First-principles data

Within PBEsol, SrAg2Se2 (space group C2/c) (on the lattice of SrAg2Te2) is found to have a conduction-band effective mass of 0.15 mₑ.

CH3Cl3Sn (space group Pnma) was studied in r2SCAN+D3(BJ), where its conduction-band effective mass equals 0.74 mₑ.

SrSnO₃ (strontium stannate) (space group Imma, #74) (under uniaxial strain of +3.6% in the [010] direction) was studied in r2SCAN, where its conduction-band effective mass equals 0.33 mₑ.

Within SCAN, Si3Ge4 (space group C2/m) (remark: doubtful) is found to have a conduction-band effective mass of 0.27 mₑ.

ordered Sc₀.₅Al₀.₅N (space group C2/m, #12) was studied in r2SCAN, where its conduction-band effective mass equals 0.38 mₑ.

MgN₂Zr (space group I4₁/amd, #141) was studied in BEEF-vdW, where its conduction-band effective mass equals 0.28 mₑ.

Within r2SCAN, CaGa4O7 (space group C2/c) (+1% uniaxial strain along [010]) is found to have a conduction-band effective mass of 0.36 mₑ.

LaTaO₄ (lanthanum tantalate) (space group Pbca, #61) was studied in LDA, where its conduction-band effective mass equals 0.51 mₑ.

BiCl₆Ga (space group R3̄, #148) was studied in PBEsol, where its conduction-band effective mass equals 0.96 mₑ.

Kr (krypton) (space group Im3̄m, #229) was studied in SCAN, where its conduction-band effective mass equals 0.53 mₑ. Experimentally, Kr (solid, Fm-3m) has an electron mass of 0.5 m_e (from Wannier series of methyl iodide impurity, impurity absorption spectra).

Within HSE06, 2H-silicon ([0001], [11̄00] shear strain component = +2.25%) (remark: doubtful) is found to have a conduction-band effective mass of 0.27 mₑ. Measurements on unstrained Si (Fd-3m) find an electron mass of 0.26 mₑ (a conductivity mass).

Within rev-vdW-DF2, BiC₂O₃ (space group C2/m, #12) (remark: doubtful) is found to have a conduction-band effective mass of 1.93 mₑ.

Within PBEsol, α-tellurium dioxide (under biaxial strain of +2% in the (001) plane) is found to have a conduction-band effective mass of 0.81 mₑ.

C₈H₆Te₂ (space group P2₁/c, #14) (at 1 GPa) was studied in HSE06+D3, where its conduction-band effective mass equals 1.70 mₑ.

Within r2SCAN+D3(BJ), C₁₈H₁₄O₂S₂ (space group P1̄, #2) (at 4 GPa) (remark: doubtful) is found to have a conduction-band effective mass of 0.89 mₑ.

Pb4CdS2Se3 (space group R-3m) was studied in LDA, where its conduction-band effective mass equals 0.12 mₑ.

CsHgTlCl6 (space group P312) was studied in PBEsol, where its conduction-band effective mass equals 0.85 mₑ.

C₈H₇IO₂Ru (space group P1̄, #2) was studied in optB88-vdW, where its conduction-band effective mass equals 1.91 mₑ.

Within r2SCAN+D3(BJ), C₆H₄Br₂O₂S (space group Pc, #7) (+2% (001) biaxial strain, out-of-plane dimension fixed) is found to have a conduction-band effective mass of 1.00 mₑ.

Within HSE06+D3, C10H10O4Se2 (space group P-1) is found to have a conduction-band effective mass of 1.58 mₑ.

Within PBEsol, AlAs₅B₂Ga₂ (space group Cm, #8) (under biaxial strain of -0.5% in the (010) plane) (remark: doubtful: the gap is so narrow that the bands may be inverted) is found to have a conduction-band effective mass of 0.35 mₑ.

Within SCAN, W2MoSe4Te2 (space group P3m1) (+0.75% biaxial strain in the (0001) plane) is found to have a conduction-band effective mass of 0.41 mₑ.

C₆H₆Cl₂N₂O (space group P1̄, #2) was studied in r2SCAN+D3(BJ)-ATM (remark: doubtful), where its conduction-band effective mass equals 4.45 mₑ.

Within r2SCAN+D3(BJ), Zn2Cd2SSe2Te (space group Amm2) is found to have a conduction-band effective mass of 0.12 mₑ.